Simulation summary

CaScSe2 [P4/mmm] by SG4 => theoretical bandgap energy 0.00 eV
TiRh2In [Fm-3m], on the lattice of MgRh2In by PBEsol => mean density of states in a window of roughly ±0.2 eV centred on E_F 0.937 states/eV per atom, Fermi velocity averaged over the Fermi surface 2.469 10⁵ m/s
Na2InGaSe4 [I-4] by r²SCAN (remark: without LO-TO splitting) => highest optical phonon frequency at Γ 248 cm^-1
dehydroxylated pyrophyllite (Al2Si4O11) [P-1], +2.25% biaxial strain in the (001) plane by evGW@r2SCAN => theoretical lowest direct bandgap 8.267 eV
MnCr2Se4 [P-1] by r²SCAN (remark: doubtful) => magnetization M 0.00 Bohr magnetons per atom
Ca5NbO6 [C2/m] by PBEsol => Hill shear modulus 84.40 GPa, Young's modulus (Voigt–Reuss–Hill average) 209.2 GPa, Hill-averaged Poisson ratio 0.239, longitudinal acoustic velocity (polycrystalline average) 7.629 km/s, polycrystalline shear wave velocity 4.466 km/s, Debye temperature from elastic wave velocities 631.4 K
LaPtSiN [P4/nmm] by HSE06 (remark: without LO-TO splitting) => highest optical phonon frequency at Γ 841 cm^-1
RuAuO3 [Pmmm] by PBEsol+DMFT => theoretical bandgap energy 0.00 eV
Gd3KNa2S6 [C2/m] by v2-sregTM => magnetization M 1.75 Bohr magnetons per atom
trigonal Se [P3121], -1% biaxial strain in the (10-10) plane by LDA => theoretical lowest direct bandgap 1.034 eV; vs experimental value: unstrained Se (P3221): smallest direct gap = 1.95 eV (at an unstated temperature)
In2AlGaS2Te2 [Pm] by PBEsol => static k value 23.6
SrMn2Sb2 [P-3m1] by r²SCAN (remark: not the ground state; doubtful: it relaxed to a cell whose proportions differ from the given one's by over 8%) => magnetization M 1.98 Bohr magnetons per atom
Ti2TaMo3 [Cmmm] by TM => cell volume per atom 16.0 Å^3/atom
LaFeNiSi2 [I-4m2] by TM => cell volume per atom 15.8 Å^3/atom
hexagonal dilithium peroxide by LDA => theoretical lowest direct bandgap 2.049 eV; vs experimental value: optical gap = 3.0 eV (powder, 295 K, UV/Vis diffuse reflectance)
Ti2TaRh3 [P4/mmm] by r²SCAN => ρλ along the c-axis 8.559 10⁻¹⁶ Ω m²
LaYPtPd [Amm2] by HSE06 => theoretical bandgap energy 0.00 eV
Nb4TiCN4 [P-6m2] by rSCAN => cell volume per atom 10.9 Å^3/atom
La3Pb2Ga [P-3m1] by PBEsol (remark: doubtful: the cell is unstable against strain in DFT) => elastic constant C11 55.77 GPa, elastic constant C12 59.76 GPa, elastic constant C13 47.18 GPa, elastic constant C33 64.91 GPa, elastic constant C44 -13.32 GPa
MgIr3 [Imm2] by HSE06 (remark: without LO-TO splitting) => highest optical phonon frequency at Γ 345 cm^-1
Ni5Sb [Cmmm] by PET-OMat-S (machine-learned potential) => ΔE_f -0.07 eV atom⁻¹
Ti2PdAl8 [P4/mmm] by PBEsol => lowest zone-center optical phonon frequency (negative if imaginary) 114.1 cm^-1, ρ_ph(300 K) in the ab plane 26.55 μΩ-cm, ρ_c (phonon-limited, 300 K) 54.23 μΩ-cm, total EPC strength λ 0.424, electron MFP at room temperature 5.074 nm
Sr2PtSe [R-3m] by HSE12s => theoretical bandgap energy 1.74 eV
Sb2S2Se [R-3m] by PET-MAD-S 1.6+D3(BJ) (machine-learned potential) => elastic constant C44 22.18 GPa, Hill-averaged Poisson ratio 0.267
ZrZnSn [P63/mmc] by r²SCAN => mean density of states in a window of roughly ±0.2 eV centred on E_F 0.709 states/eV per atom, direction-averaged ω_p 4.382 eV, ω_p (basal plane) 3.670 eV, free-carrier plasma energy in the c direction 5.538 eV, ρ_0λ averaged over transport directions 12.84 10⁻¹⁶ Ω m², basal-plane ρλ 19.37 10⁻¹⁶ Ω m²
Mg3BeS2Se2 [R3m] by r2SCAN+D3(BJ) => static k value 8.4
La2Pt4Zn3Ag [C222] by HSE06 => theoretical bandgap energy 0.00 eV
iron diantimonide (FeSb2) [I4/mcm] by MS-B86bl => magnetization M 0.81 Bohr magnetons per atom
ZrNb4 [C2/m] by SG4 => mean density of states in a window of roughly ±0.2 eV centred on E_F 1.590 states/eV per atom
La6As2SbBi3 [C2/m], at 1.5 GPa by r²SCAN => cell volume per atom 33.3 Å^3/atom
VNiIrPt [Pmmm] by PBEsol => lowest zone-center optical phonon frequency (negative if imaginary) 70.26 cm^-1
RbLi2SbBr6 [R-3] by PBEsol => Hill shear modulus 6.60 GPa, Young's modulus (Voigt–Reuss–Hill average) 16.88 GPa, elastic constant C11 28.11 GPa, elastic constant C12 9.01 GPa, elastic constant C13 6.09 GPa